{"formula": "kotulskite (PdTe)", "sg": "P63/mmc", "case": "+0.5% biaxial strain in the (0001) plane", "xc": "DFT (PBEsol)", "volume [Å³ per atom]": 21.1, "experiment": "unstrained PdTe (P63/mmc): volume = 21.17 Å³/atom (diffraction)"}
{"formula": "tetragonal KTiF₂Cl₂", "sg": "P4/mmm, No. 123", "xc": "HSE06 hybrid DFT", "net magnetization [μ_B/atom]": 0.17}
{"formula": "rhombohedral Na₂ScInBr₆", "sg": "R3, No. 146", "xc": "B3PW91", "theoretical E_g^dir [eV]": 3.812}
{"formula": "orthorhombic W₃Pt₆CoCu₂", "sg": "Cmmm, No. 65", "xc": "optB88-vdW", "remark": "doubtful: it includes the strain energy of another functional's geometry", "formation energy [eV/atom]": -0.19}
{"formula": "monoclinic ordered Sn₀.₅Ge₀.₂₅Si₀.₂₅", "sg": "C2/m, No. 12", "xc": "MACE-MPA-0 (machine-learned potential)", "G_H [GPa]": 21.28, "Young's modulus (Voigt–Reuss–Hill average) [GPa]": 56.40, "Poisson's ratio (Hill)": 0.325, "estimated Vickers hardness (empirical correlation) [GPa]": 3.213, "polycrystalline longitudinal elastic wave velocity v_l [km s⁻¹]": 4.030, "speed of sound (shear waves, polycrystal) [km s⁻¹]": 2.051}
{"formula": "tetragonal Ba₂Cu₂CoO₂S₂", "sg": "I4/mmm, No. 139", "case": "12 GPa", "xc": "HSE06 hybrid DFT", "net magnetization [μ_B/atom]": 0.30}
{"formula": "orthorhombic Hf₃Au₆Zn₂Ga", "sg": "Immm, No. 71", "case": "constrained to the Hf₃Rh₆Zn₂Ga lattice", "xc": "r2SCAN meta-GGA", "lowest ω_opt(Γ) (< 0 if imaginary) [1/cm]": 15.11}
{"formula": "orthorhombic InGa₂N₂As", "sg": "Imm2, No. 44", "xc": "r2SCAN meta-GGA", "formation energy [eV/atom]": -0.23}